First-principles data

ordered PbS0.5Se0.5 (R-3m), +3% biaxial strain in the (0001) plane / PBEsol / average volume per atom: 27.7 Å3/atom
NaAg2 (Fd-3m) / PBEsol / DOS within ~0.2 eV of EF: 0.277 states/eV per atom / arithmetic mean of the Voigt and Reuss shear moduli: 28.12 GPa / polycrystalline Young's modulus (Hill): 72.65 GPa / single-crystal elastic constant C11: 85.84 GPa / single-crystal elastic constant C12: 44.36 GPa / single-crystal elastic constant C44: 34.47 GPa
Sn3SSe5 (R3) / HSE06@PBE / calculated band gap: 1.07 eV [observed: Sn3SSe5 (alloy, P-3m1): optical gap 1.41 eV (300 K, piezoreflectance)]
ordered Ge0.25Si0.75 (R3m) / WC / average volume per atom: 20.7 Å3/atom
GaAl2N3 (C222), +2% biaxial strain in the (100) plane / PET-OMat-S (machine-learned potential) / strain energy Es: 7.603 meV/atom / avg. in-plane stress (+ = tension): 5.337 GPa
CdI2-type NiO2, -0.5% biaxial strain in the (0001) plane / PBE+D3(BJ) (remark: without LO-TO splitting) / highest Γ-point phonon frequency: 636 cm^-1
NaLiTe (Pnma) / PET-OMat-S (machine-learned potential) / average volume per atom: 24.8 Å3/atom [observed: volume 25.07 Å³/atom (diffraction)]
ordered Cd0.5Mg0.5S (P3m1) / r2SCAN+rVV10 (remark: without LO-TO splitting) / highest Γ-point phonon frequency: 335 cm^-1
cubic SrTiO3, +1.2% uniaxial strain along [111] / LDA / strain energy Es: 1.409 meV/atom / uniaxial tensile stress (negative in compression): 3.490 GPa
MnFeGe (P6_3/mmc) / LDA / total magnetic moment per atom: 0.95 μB per atom
ordered In0.5Al0.5BN2 (P3m1), on the lattice of GaAlB2N4 / LDA / DOS within ~0.2 eV of EF: 0.260 states/eV per atom
face-centered cubic Au / r2SCAN / single-crystal elastic constant C44: 26.03 GPa / Poisson's ratio νH in the Hill approximation: 0.443 / longitudinal sound velocity vl (polycrystalline): 3.103 km s⁻¹ / vt (polycrystal): 0.993 km s⁻¹ / ΘD (elastic): 129.4 K [observed: C44 42.3 GPa, Poisson's ratio 0.422 (polycrystal, 291 K, worked), longitudinal speed of sound 3.24 km/s (approximate), transverse speed of sound 1.2 km/s (approximate), Debye temperature 165 K (fcc)]
Cs2AuCuO4 (Amm2) / SevenNet-0 (machine-learned potential) / arithmetic mean of the Voigt and Reuss shear moduli: 10.25 GPa / polycrystalline Young's modulus (Hill): 27.42 GPa / Poisson's ratio νH in the Hill approximation: 0.338 / longitudinal sound velocity vl (polycrystalline): 2.880 km s⁻¹ / vt (polycrystal): 1.426 km s⁻¹ / ΘD (elastic): 164.5 K
ordered Al0.5In0.5N (Cm) / vdW-DF2 / orientationally averaged effective hole mass (harmonic average): 0.459 m_e
NaTaSO2 (P4/mmm) / GW (G0W0 from PBE) / calculated band gap: 2.34 eV
Hf3Nb2C5 (R-3m), +1.6% biaxial strain in the (0001) plane / LDA / lattice parameter a: 3.246 Å / length of lattice vector c: 38.73 Å / crystallographic density Dx: 11.01 g cm⁻³ / average nearest-neighbor distance: 2.269 Å / d_min(Nb–first shell): 2.241 Å / longest Nb–X distance (X = first-shell neighbor): 2.261 Å